DFT results

When a neutral vacant Ti site (site 2 of 4) in Ti9ZnIn2 (space group P4/mmm) (supercell size: 24 atoms) is calculated with r²SCAN, the mean outward relaxation of the nearest neighbours around the defect is -0.011 Å and the maximum host-atom displacement is 0.083 Å.
We ran HSE on the (010) Ga3Al2PAs4 surface (space group Cm) (t_film = 6.0 Å) and found that its electron affinity (EA) is 4.7 eV.
When the (100) Li5CuO4 surface (space group P-1) (t_film = 13.2 Å) is calculated with PBEsol+U+D3(BJ) (remark: doubtful: it includes the strain energy of another functional's geometry), the specific surface energy is 1.2 J/m².
When a neutral vacant Ca site in Ca2Ir2Al3 (space group C2/m) (supercell size: 28 atoms) is calculated with r2SCAN+SOC, the density of states within about 0.4 eV of the Fermi energy is 0.464 states/eV per atom.
We ran HSE on MgHgPb2P4 (space group I-4) and found that its CBM effective mass is 0.03 mₑ.
When a neutral Ga antisite on the In site (site 3 of 3) in ordered In0.625Ga0.375As (space group P3m1) (32-atom supercell, referenced to the pure elements) is calculated with SevenNet-l3i5+D3(BJ) (machine-learned potential), the formation energy is -0.2 eV.
When Y5IrZn4 (space group P4/mmm) is calculated with SevenNet-l3i5 (machine-learned potential) (remark: without LO-TO splitting), the highest-frequency Γ mode without LO–TO splitting is 186 1/cm.
We ran HSE on a neutral C vacancy (next to 1 Mo, 2 Ti and 3 Zr) in Zr2TiMoC4 (space group C2/m) (32-atom cell) and found that its density of states within about 0.4 eV of the Fermi energy is 0.228 states/eV per atom.
In experiments on BaMnO3 (hexagonal, P63/mmc), the ordered moment is 3 μB (for Mn, 1.8 K). We ran optPBE-vdW on BaMnO3 (space group R3m) and found that its highest spin magnetic moment among all atomic sites is 2.554 μ_B.
We ran GGA-PBEsol on La3IrAu (space group Cmcm) and found that its formation energy from the elements is -0.6 eV atom⁻¹.
Experimentally, Sr3SiO (Pnma) has an optical gap of 0.84 eV (from a Tauc plot for a direct gap, at room temperature, by diffuse reflectance, on a pressed powder). We ran HSE on the (100) orthorhombic antiperovskite Sr3SiO surface (t_film = 3.5 Å) and found that its calculated VBM–CBM gap is 0.4 eV.
We ran r²SCAN on the (10-11) YTi6Sn4 surface (space group R-3m) (t_film = 14.5 Å) and found that its specific surface energy is 1.7 J/m².
We ran HSE on the (010) Bi5Sb7 surface (space group Cm) (t_film = 13.2 Å) (remark: doubtful: the cells may differ in a second way, such as a distortion that only some of them made, so their differences needn't come from the stated change) and found that its ionization energy is 4.4 eV.
We ran GGA-PBEsol on the (100) CaHfV2O8 surface (space group I-4m2) (t_film = 3.5 Å) and found that its ionization energy is 7.1 eV.
When Pd substituting for Pt in TiPtCu4 (space group F-43m) (25% Pd) is calculated with MS-B86bl, the density of states within about 0.4 eV of the Fermi energy is 0.500 states/eV per atom.
When Ba4Sr2Ca3 (space group C2/m) is calculated with OFR2, the calculated VBM–CBM gap is 0.0 eV.
We ran r²SCAN on the (11-20) V2RhC surface (space group R3m) (t_film = 7.1 Å) and found that its work function Φ is 4.0 eV.
When Ga4AlAsP4 (space group Imm2) is calculated with SOGGA, the calculated VBM–CBM gap is 1.3 eV.
When Ag2PdSn (space group P-6m2) is calculated with GGA-PBEsol, the average volume per atom is 18 Å^3/atom.
We ran PET-OMat-S (machine-learned potential) on CsFeS2O8 (space group P-3) (remark: not the ground state) and found that its B0 is 25 GPa.
We ran r²SCAN on the (110) Sr2Ru3O8 surface (space group C2/m) (t_film = 16.2 Å) and found that its electron affinity (EA) is 3.5 eV.
We ran OFR2 on Ta4Ru (space group I4/m) (remark: doubtful: it includes the strain energy of another functional's geometry) and found that its formation energy from the elements is -0.2 eV atom⁻¹.
We ran r2SCAN+D4+SOC on the (110) La3Cu2Zn surface (space group P4/mmm) (t_film = 10.3 Å) and found that its work function Φ is 2.8 eV.
When Ag incorporated on the Ni sublattice in FePt2Ni (space group P4/mmm) (sublattice concentration 1/8) is calculated with r²SCAN, the density of states within about 0.4 eV of the Fermi energy is 0.632 states/eV per atom, the near-EF spin polarization is -58.71 %, the M_tot per cell is 40.75 μ_B and the highest spin magnetic moment among all atomic sites is 3.526 μ_B.